{"formula": "MgGePAs", "sg": "I212121", "xc": "vdW-DF2", "mean atomic volume [A^3/atom]": 25.5}
{"formula": "ordered Ga₀.₅Sc₀.₅N", "sg": "C2/m", "xc": "r2SCAN+SOC", "mean atomic volume [A^3/atom]": 10.5}
{"formula": "NaIn₂GaI₄", "sg": "P2/m", "xc": "PET-MAD-S 1.6 (machine-learned potential)", "mean atomic volume [A^3/atom]": 38.1}
{"formula": "Sc₄InGeC₂", "sg": "P6̄m2", "xc": "HSE12s", "mean atomic volume [A^3/atom]": 17.6}
{"formula": "Bi₂O₂Se", "sg": "I4/mmm", "case": "at 10 GPa", "xc": "DFT (PBEsol)", "mean atomic volume [A^3/atom]": 16.6, "experimental value": "Bi2O2Se (I4/mmm) at ambient pressure: volume = 18.49 Å³/atom (diffraction)"}
{"formula": "Zr₂AlB₆", "sg": "R3̄m", "xc": "PET-OMAD-S (machine-learned potential)", "mean atomic volume [A^3/atom]": 9.7}
{"formula": "KMgTlF4", "sg": "I4mm", "xc": "optB88-vdW", "mean atomic volume [A^3/atom]": 16.0}
{"formula": "CdHgTl2Cl2", "sg": "P-4m2", "xc": "HSE12", "mean atomic volume [A^3/atom]": 31.3}
{"formula": "Pd₅AgS", "sg": "P4/mmm", "xc": "PET-OMat-S (machine-learned potential)", "mean atomic volume [A^3/atom]": 15.8}
{"formula": "K₂SnF₆", "sg": "P3̄1m", "xc": "r2SCAN meta-GGA", "mean atomic volume [A^3/atom]": 17.7}
{"formula": "MgCd₂SSe₂", "sg": "P3m1", "xc": "WC", "mean atomic volume [A^3/atom]": 20.8}
{"formula": "La2SbTe", "sg": "R3m", "xc": "rSCAN", "mean atomic volume [A^3/atom]": 35.2}
{"formula": "SnGe3SeTe3", "sg": "Pm", "xc": "r2SCAN+rVV10", "mean atomic volume [A^3/atom]": 28.3}
{"formula": "Al₂NP", "sg": "Pmc2₁", "xc": "WC", "mean atomic volume [A^3/atom]": 14.8}
{"formula": "Li₂GeTe₃", "sg": "Imm2", "xc": "r2SCAN meta-GGA", "mean atomic volume [A^3/atom]": 30.4}
{"formula": "TaGa", "sg": "P2₁/m", "xc": "HSE06 hybrid DFT", "mean atomic volume [A^3/atom]": 16.2}